DFT results

Calculations on ordered Ta1.5Nb0.5O5 in Pm, no. 6 with HSE06@PBE yield a calculated minimum vertical band gap of 4.340 eV. Calculations on RbF in Fm-3m with HSE06 yield a calculated minimum vertical band gap of 8.301 eV. When it is measured, the optical gap is 9.5 eV (lowest absorption peak). With HSE06@PBE, we obtain for BaPbHfZrO6 in Pmmm, no. 47 a calculated minimum vertical band gap of 4.819 eV. With HSE06@PBE, we obtain for In4GaAlN6 in Cm, no. 8 (-3.6% uniaxial strain along [100]) a calculated minimum vertical band gap of 1.535 eV. With PBEsol+D3(BJ), we obtain for an isolated sheet of Sb2SSeI2 (-3% biaxial strain in its plane) a calculated minimum vertical band gap of 1.765 eV. Calculations on CsLaSeTe in Pmm2, no. 25 with LAK yield a calculated minimum vertical band gap of 1.966 eV. With GW (G0W0 from PBE), we obtain for ordered Si0.5Ge0.5 in R3m, no. 160 a calculated minimum vertical band gap of 0.905 eV. Calculations on corundum-type Mg4Ta2O9 in P-3c1 (-2.4% biaxial strain in the (11-20) plane) with PBEsol yield a calculated minimum vertical band gap of 4.038 eV. Calculations on a sheet of GeSSe with HSEsol yield a calculated minimum vertical band gap of 1.368 eV. With HSE06@PBE, we obtain for YLuAl2O6 in R3, no. 146 a calculated minimum vertical band gap of 6.244 eV. With HSE06@PBE, we obtain for lonsdaleite (C) in P63/mmc, no. 194 (-1% biaxial strain in the (0001) plane) a calculated minimum vertical band gap of 6.455 eV. Experimentally, unstrained C (diamond, Fd-3m) has a smallest direct gap of 7.02 eV (single crystal, 295 K, reflectance). Calculations on Hf5S6Se4 in P3m1 with HSE06@PBE yield a calculated minimum vertical band gap of 1.900 eV. Calculations on CuAsO2 in Immm, no. 71 (at 4 GPa) with PBE yield a calculated minimum vertical band gap of 0.837 eV. With HSE06@PBE, we obtain for ordered PbBr0.5I1.5 in P3m1, no. 156 a calculated minimum vertical band gap of 2.840 eV. Calculations on GeSn2N4 in P21/m, no. 11 (+1.8% shear strain between [100] and [010]) with r2SCAN+D3(BJ) yield a calculated minimum vertical band gap of 1.044 eV. With PBEsol, we obtain for HfZrO4 in P21 (+2.4% biaxial strain in the (010) plane) a calculated minimum vertical band gap of 3.788 eV. With HSE06@PBE, we obtain for MgZn2O3 in P3m1, no. 156 a calculated minimum vertical band gap of 3.050 eV. Experiment gives MgZn2O3 (alloy, P63mc) a band gap of 3.99 eV (film, optical transmission). With PBE+D3(BJ), we obtain for SrPbPI in Pmm2, no. 25 (remark: doubtful: the gap is so narrow that the bands may be crossed or inverted) a calculated minimum vertical band gap of 1.148 eV. With PBE, we obtain for NaLaZr2O6 in Cm, no. 8 a calculated minimum vertical band gap of 3.783 eV. With HSE06@PBE, we obtain for an isolated sheet of WSSe a calculated minimum vertical band gap of 2.131 eV. Calculations on ordered Na0.5Li0.5NbO3 in R3, no. 146 with PW91 yield a calculated minimum vertical band gap of 3.206 eV. With r²SCAN, we obtain for BN in F-43m, no. 216 (-3% uniaxial strain along [111]) a calculated minimum vertical band gap of 9.253 eV. In experiments on BN (hexagonal (h-BN), P63/mmc), the smallest direct gap is 6.45 eV (film, doped, 300 K, photocurrent excitation spectroscopy). Calculations on YKO2 in P63/mmc, no. 194 (at 1.5 GPa) with HSE06@PBE yield a calculated minimum vertical band gap of 2.844 eV. Calculations on YScSi2O7 in C2, no. 5 with GW (G0W0 from PBE) yield a calculated minimum vertical band gap of 7.699 eV. With LDA, we obtain for ordered CdS0.5Se0.5 in P3m1, no. 156 (+1.6% biaxial strain in the (10-10) plane) a calculated minimum vertical band gap of 0.209 eV. With HSE06@PBE, we obtain for NaCl-type NaBr a calculated minimum vertical band gap of 5.313 eV. In experiments on NaBr (Fm-3m), the band gap is 7.1 eV. With mBJ, we obtain for t-HfO2 (+2% biaxial strain in the (001) plane) a calculated minimum vertical band gap of 5.990 eV. As measured, unstrained HfO2 (monoclinic, P21/c) has a smallest direct gap of 5.61 eV (powder, 300 K, diffuse reflectance). With HSE06@PBE, we obtain for GaAlSb2 in P3m1 a calculated minimum vertical band gap of 0.729 eV. With HSE06, we obtain for 4H-SiC a calculated minimum vertical band gap of 4.415 eV. When SiC (3C, F-43m) is measured, the smallest direct gap is 5.8 eV (X5v-X1c critical point transition, assigned with band calculation, reflectivity). Calculations on RbPbCl3 in Pm-3m, no. 221 (at 2 GPa) with LDA yield a calculated minimum vertical band gap of 1.123 eV. With PBEsol, we obtain for Sc2InAl3N6 in Amm2, no. 38 (-1% biaxial strain in the (001) plane) a calculated minimum vertical band gap of 0.811 eV. With HSE06@PBE, we obtain for In2AlN3 in Cmc21, no. 36 (+2.25% biaxial strain in the (100) plane) a calculated minimum vertical band gap of 1.422 eV.